Computed values

orthorhombic Cs₂CdO₂ in Pbcn, no. 60 / HSE06 hybrid DFT / calculated minimum vertical gap between the valence and conduction bands: 3.09 eV
wurtzite InP in P63mc / r2SCAN+rVV10 / enthalpy of formation: -0.35 eV/atom [experimental value: InP (F-43m): formation enthalpy -88.7 kJ/mol, or -0.46 eV/atom (298 K)]
CsLiMn2P2 in P4/nmm / r2SCAN+rVV10 / maximal altermagnetic spin-splitting energy: 0.24 eV / mean altermagnetic spin-splitting energy ⟨ΔE⟩: 0.069 eV / stabilization energy of the best altermagnetic state over the best non-altermagnetic state: 0.4 meV per magnetic atom
Ag2RaGeS4 in I-42m / HSE06 hybrid DFT / calculated VBM–CBM gap: 1.71 eV
tetragonal MgGa₂Te₄ in I-42m, no. 121 / rev-vdW-DF2 / magnetic moment per atom: 0.00 μB/atom
triclinic LiBrF₄ in P-1, no. 2 / r2SCAN meta-GGA / magnetic moment per atom: 0.00 μB/atom
tetragonal Ca₅Mn₄O₉ in I4/mmm, no. 139 / r2SCAN+U / magnetic moment per atom: 0.00 μB/atom
hexagonal NiIn in P6/mmm, no. 191 / BEEF-vdW / cell volume per atom: 18.1 Å³ per atom
monoclinic KB₂PO₆ in P2₁, no. 4 / r2SCAN meta-GGA / ρ: 2.92 g cm⁻³ / cohesive energy: 5.84 eV/atom
triclinic Mg₃Nb₄O₁₃ in P-1, no. 2, spin polarization neglected / r2SCAN meta-GGA / ρ: 4.31 g cm⁻³ / cohesive energy: 6.26 eV/atom
tetragonal Ca₂La₂BeN₄ in I4/mmm, no. 139 / r2SCAN meta-GGA / cell volume per atom: 16.6 Å³ per atom
HoO(OH) in P21/m / r2SCAN+rVV10 (remark: 4f moments left out) / magnetic moment per atom: 0.00 μB/atom
monoclinic Sc₂GeF₈ in C2/m, no. 12 / r2SCAN+rVV10 / modulus of rigidity: 26 GPa / Young's modulus of elasticity: 65 GPa
Na2HfO3 in C2/m / HSE06 hybrid DFT / magnetic moment per atom: 0.00 μB/atom
rhombohedral LiPbF₃ in R3c, no. 161 / DFT (PBE) / calculated minimum vertical gap between the valence and conduction bands: 4.46 eV
RbPbBr3 in Pna21 / r2SCAN+rVV10 / magnetic moment per atom: 0.00 μB/atom
cubic rubidium cadmium fluoride in Pm-3m, no. 221 / r2SCAN+rVV10 / magnetic moment per atom: 0.00 μB/atom
NbBr3Cl in Cc, no spin / r2SCAN+D4 / calculated minimum vertical gap between the valence and conduction bands: 0.71 eV
orthorhombic beryllium silicon nitride in Pna2₁, no. 33 / r2SCAN meta-GGA / cell volume per atom: 8.3 Å³ per atom [experimental value: volume 8.36 Å³/atom (diffraction)]
tetragonal CsSc₂F₇ in P4/mmm, no. 123 / r2SCAN meta-GGA / cell volume per atom: 17.6 Å³ per atom
orthorhombic VCo₅Ni₂ in Pmmm, no. 47 / r2SCAN meta-GGA / cell volume per atom: 10.9 Å³ per atom
orthorhombic CeIn₄ in Imma, no. 74 / DFT (PBE) / magnetic moment per atom: 0.00 μB/atom
tetragonal BaLaTi₂O₆ in P4/mmm, no. 123 / r2SCAN meta-GGA / ρ: 6.24 g cm⁻³ / decomposition energy ΔEd (compound minus competing phases): -12 meV/atom / cohesive energy: 6.74 eV/atom / DOS(EF): 0.28 per eV per atom
chalcopyrite silver gallium sulfide in I-42d, no. 122 / G0W0@r2SCAN, before the exciton / calculated G0W0 band gap without excitonic effects: 2.39 eV
cubic Ni₃Be in Pm-3m, no. 221 / r2SCAN meta-GGA / bulk elastic modulus: 209 GPa
monoclinic CrVCl₄ in C2/c, no. 15 / r2SCAN+U+rVV10 / maximal altermagnetic spin-splitting energy: 0.35 eV / mean altermagnetic spin-splitting energy ⟨ΔE⟩: 0.049 eV / stabilization energy of the best altermagnetic state over the best non-altermagnetic state: 6.3 meV per magnetic atom
trigonal YCu₃(OH)₆Cl₃ in P-3m1, no. 164 / constrained RPA (on r2SCAN's bands without spin) / energy cost of moving an electron between two ions divided by the hopping broadening of its orbitals: 3.17 / frontier d-band interaction-to-bandwidth ratio U/W (cRPA): 3.71 / U_cRPA (frontier d bands): 3.5 eV
orthorhombic Cs₂Ag₂ZrSe₄ in C222, no. 21 / HSEsol / calculated VBM–CBM gap: 2.66 eV
cubic Mn₃CoSi in P2₁3, no. 198 / r2SCAN+rVV10 / calculated VBM–CBM gap: 0.00 eV
orthorhombic Tb₃O₄I in Cmcm, no. 63 / DFT (PBE) (remark: 4f moments left out) / magnetic moment per atom: 0.00 μB/atom
hexagonal ErRh₃Ir₃Ge₄ in P-6m2, no. 187 / r2SCAN meta-GGA / cell volume per atom: 15.5 Å³ per atom
tetragonal BaCdTe₂ in I4/mcm, no. 140 / HSE06 hybrid DFT / calculated VBM–CBM gap: 1.84 eV